compound	space group	system	functional	remark	result	lab value
Mo₃S₅Se₃W	P3m1, No. 156	-	GFN1-xTB (tight binding)	doubtful: it relaxed to a cell whose proportions differ from the given one's by over 8%	atomic volume 18 Å^3/atom	-
B₂TaTi	R3̄m, No. 166	with the lattice vectors of TiTaC₂	PBEsol	-	calculated energy band gap 0.0 eV	-
Li6CoAs2	P-62m	-	PET-OMat-S (machine-learned potential)	-	atomic volume 15 Å^3/atom	-
As₂BePb	R3m, No. 160	-	HSE03	-	calculated energy band gap 0.0 eV	-
H₂HfO₆W	R3̄, No. 148	-	HSE06@PBE	-	calculated energy band gap 3.8 eV	-
Mo₄S₇Se	Cm, No. 8	(001)-plane biaxial strain: +1.5%	PBE+D3(BJ)	doubtful	effective mass of electrons 0.63 mₑ	-
CdPbSeTe	Amm2, No. 38	with the lattice vectors of HgCdSeTe	PBEsol	-	density of states N(E) averaged over approximately E_F ± 0.2 eV 0.130 states/eV per atom	-
RbPbCl₃ (rubidium lead trichloride)	Pm3̄m, No. 221	pressurized to 2 GPa	PBEsol	-	atomic volume 33 Å^3/atom	-
YbNi2SiGe	I4mm	-	PBE	-	enthalpy of formation -0.7 eV per atom	-
SiS2-type beryllium chloride	-	-	LDA	-	atomic volume 20 Å^3/atom	volume = 22.58 Å³/atom (diffraction)
LuNaO₆Ti₂	Amm2, No. 38	-	MACE-MPA-0 (machine-learned potential)	without LO-TO splitting	highest-frequency Γ mode without LO–TO splitting 799 cm⁻¹	-
CoNa₅O₂S	P4/mmm, No. 123	(001)-plane biaxial strain: -1%	vdW-DF-cx	-	total magnetic moment per atom 0.2 μ_B/atom	-
δ-GaSe	P63mc	-0.5% uniaxial strain along [11-20]	r2SCAN+D3(BJ)	doubtful	effective mass of electrons 0.14 mₑ	unstrained GaSe (phase not stated): electron mass = 0.17 m_e (in the basal plane, direct-gap conduction band minimum)
Hg₄S₅Se₃Zn₄	Cm, No. 8	uniaxial strain ε = +3% along [100]	WC	-	calculated energy band gap 0.6 eV	-
Hf5CN4	R-3m	-2.4% biaxial strain in the (0001) plane	LDA	-	density of states N(E) averaged over approximately E_F ± 0.2 eV 0.266 states/eV per atom	-
Ge₃O₈Sn	R3̄, No. 148	-	TPSS	doubtful	hole effective mass (harmonic mean over directions) 2.666 mₑ	-
GeO₃Zr	Pnma, No. 62	-	r2SCAN	doubtful: it includes the strain energy of another functional's geometry	enthalpy of formation -2.5 eV per atom	-
Al₃CuNiPt	P3m1, No. 156	with the lattice vectors of CoNiCuAl₃	TPSS	-	density of states N(E) averaged over approximately E_F ± 0.2 eV 0.225 states/eV per atom	-
SnNF	F-43m	-	PET-MAD-S 1.6 (machine-learned potential)	-	G_VRH 62.65 GPa; Hill-averaged Young's modulus 167.0 GPa; C11 386.7 GPa; C12 56.16 GPa; C44 28.23 GPa; ν_VRH 0.333	-
TiTe (titanium monotelluride)	Fm3̄m, No. 225	-	r2SCAN	not the ground state	density of states N(E) averaged over approximately E_F ± 0.2 eV 1.819 states/eV per atom; spin polarization near E_F 88.66 %; highest spin magnetic moment among all atomic sites 1.474 Bohr magnetons	-
BaO₆PbZr₂	Pmm2, No. 25	uniaxial strain ε = -0.8% along [001]	PBEsol	-	longest Zr bond length in the first coordination shell 2.162 Å; mean transverse strain ε_trans 0.213 %	-
Hf₄SSe₅Te₂	Pm, No. 6	-	PBE+D3(BJ)	-	density of states N(E) averaged over approximately E_F ± 0.4 eV 0.390 states/eV per atom	-
Cu₄Nb₂TaTi	P4mm, No. 99	-	vdW-DF2	-	density of states N(E) averaged over approximately E_F ± 0.2 eV 1.000 states/eV per atom	-
TiMoN2	P-3m1	on the lattice of HfMoN2	r2SCAN	-	density of states N(E) averaged over approximately E_F ± 0.2 eV 0.308 states/eV per atom	-
spinel tin(IV) nitride	Fd3̄m, No. 227	-	PBEsol	-	effective mass of electrons 0.09 mₑ	-
Ag₂Ge₄Ni₅O₁₄	P1̄, No. 2	-	r2SCAN	-	highest spin magnetic moment among all atomic sites 1.690 Bohr magnetons	-
hexagonal WC	P-6m2	-4.5% biaxial strain in the (0001) plane	PBEsol	-	density of states N(E) averaged over approximately E_F ± 0.2 eV 0.136 states/eV per atom; strain energy 133.4 meV/atom; average in-plane stress (σ_xx + σ_yy)/2 (tensile > 0) -49.76 GPa	-
Ge₃Si	P3m1, No. 156	(0001)-plane biaxial strain: -1.5%	PBE	-	ε_⊥ (normal to the (0001) plane) 0.456 %	-
AlGaNd₂O₆	R3̄, No. 148	(0001)-plane biaxial strain: -1.5%	SevenNet-l3i5 (machine-learned potential)	-	atomic volume 11 Å^3/atom	-
Ge₃NiRu₅Si₃	Imm2, No. 44	uniaxial strain ε = +2.4% along [010]	r2SCAN	-	longest Si bond length in the first coordination shell 3.023 Å; mean transverse strain ε_trans -0.852 %	-
InSbSe₂Te	R3m, No. 160	-	r2SCAN+D3(BJ)	-	lowest optical phonon frequency at Γ (imaginary shown as negative) 42.16 cm⁻¹	-
Cd2ZnSeTe2	Imm2	+6.75% shear strain between [010] and [001]	PET-OMat-S (machine-learned potential)	-	strain energy 9.524 meV/atom; shear stress τ 1.431 GPa	-